compound & symmetry & case & method & remark & result & lab value \\
\hline
rhombohedral CoAlCrBSe$_6$ & R3 & - & r2SCAN meta-GGA & the magnetic order is undecided & largest site-resolved magnetic moment 2.84 μB; magnetization 0.11 T; magnitude of the spin polarization at the Fermi level 28 %; energy gain of the FM state over the most stable alternative spin configuration -2 meV per magnetic atom & - \\
cubic Lu$_3$RhO$_6$ & Ia$\bar{3}$ & - & r2SCAN+rVV10 & - & ρ$_{calc}$ 9.18 g/cc; formation energy ΔE$_{cp}$ relative to the most competing phases 92 meV per atom; cohesive energy of the solid 6.73 eV atom⁻¹ & - \\
rhombohedral ScMgNi$_5$ & R3m & - & r2SCAN meta-GGA & - & formation energy ΔE$_{cp}$ relative to the most competing phases 11 meV per atom; DOS at the Fermi level 0.69 per eV per atom & - \\
monoclinic PdNbO$_4$ & C2/c & - & r2SCAN meta-GGA & - & magnetization M 0.00 Bohr magnetons per atom & - \\
monoclinic MgCoPdO$_3$ & P2$_1$/m & - & r2SCAN+U & - & mean atomic volume 10.2 A^3/atom & - \\
triclinic CaPd$_5$C$_3$ & P1 & - & r2SCAN meta-GGA & - & mean atomic volume 14.1 A^3/atom & - \\
rhombohedral SnP$_2$O$_7$ & R$\bar{3}$ & - & r2SCAN meta-GGA & - & mean atomic volume 13.8 A^3/atom & SnP2O7 (Pa-3): volume 14.04 Å³/atom (diffraction) \\
trigonal RbFeMo$_2$O$_8$ & P$\bar{3}$ & - & r2SCAN+U & - & shear modulus μ 18 GPa; Young modulus 38 GPa & - \\
rhombohedral HgMn$_2$UO$_6$ & R3 & - & r2SCAN+U+rVV10 & - & calculated minimum direct energy gap 1.14 eV & - \\
ZnSiO3 & Cm & - & r2SCAN meta-GGA & - & formation energy from the elements -2.34 eV atom⁻¹ & ZnSiO3 (phase not stated): formation enthalpy -1260 kJ/mol (298 K) \\
triclinic Be$_7$Ni$_8$Cr$_{14}$Sn$_2$O$_{40}$ & P1 & - & r2SCAN meta-GGA & - & mean atomic volume 9.7 A^3/atom & - \\
orthorhombic perovskite BaCeO$_3$ & Pnma & - & HSE06 hybrid DFT & - & formation energy from the elements -3.20 eV atom⁻¹ & formation enthalpy -1686.5 kJ/mol (298.15 K, calorimetry) \\
cubic LiScSn & F$\bar{4}$3m & - & r2SCAN meta-GGA & - & formation energy from the elements -0.41 eV atom⁻¹ & - \\
rhombohedral AlMo$_3$O$_6$ & R$\bar{3}$ & - & r2SCAN meta-GGA & - & formation energy from the elements -2.19 eV atom⁻¹ & - \\
monoclinic NiAl$_3$O$_5$ & P2/m & - & r2SCAN+U & - & mean atomic volume 10.8 A^3/atom & - \\
orthorhombic BaRu$_2$O$_5$ & Cmmm & - & r2SCAN meta-GGA & - & largest site-resolved magnetic moment 0.82 μB; magnetization 0.00 T; energy gain of the FM state over the most stable alternative spin configuration -142 meV per magnetic atom & - \\
cubic VRh$_2$Be & Fm$\bar{3}$m & double counting: fixed, bands: pbesol, kelvin: 600 & PBEsol+DMFT at 600 K with a fixed double counting, paramagnetic & - & DMFT spectral gap in the paramagnetic state 0.0 eV; DMFT mass enhancement 1.32; DMFT Sommerfeld coefficient per mole of formula units 13.1 mJ/(mol K²); largest dynamically screened local magnetic moment along a single axis in the paramagnetic phase (DMFT) 0.45 μB; largest instantaneous local magnetic moment along one axis from DMFT 1.85 μB & - \\
CaLuV2O6 & P21 & - & r2SCAN+U & - & formation energy from the elements -3.11 eV atom⁻¹ & - \\
monoclinic Pd$_2$SeS & P2/m & - & r2SCAN+rVV10 & - & formation energy from the elements -0.42 eV atom⁻¹ & - \\
orthorhombic Zn$_3$NiS$_5$ & Pmn2$_1$ & - & r2SCAN+rVV10 & - & ρ$_{calc}$ 4.23 g/cc; cohesive energy of the solid 3.58 eV atom⁻¹ & - \\
(211)-oriented cubic V$_6$InSn surface & Pm$\bar{3}$ & - & r2SCAN meta-GGA & - & surface formation energy 1.96 J m⁻² & - \\
BaNi2Fe2N4 & Pm & - & r2SCAN meta-GGA & - & largest site-resolved magnetic moment 3.24 μB; magnetization 0.32 T; magnitude of the spin polarization at the Fermi level 24 %; energy gain of the FM state over the most stable alternative spin configuration -119 meV per magnetic atom & - \\
monoclinic SrCoMnN$_2$ & Cc & - & r2SCAN meta-GGA & - & ρ$_{calc}$ 5.66 g/cc; formation energy ΔE$_{cp}$ relative to the most competing phases 115 meV per atom; cohesive energy of the solid 4.42 eV atom⁻¹ & - \\
KCr2OF5 & P4/mmm & - & r2SCAN+U & - & mean atomic volume 12.9 A^3/atom & - \\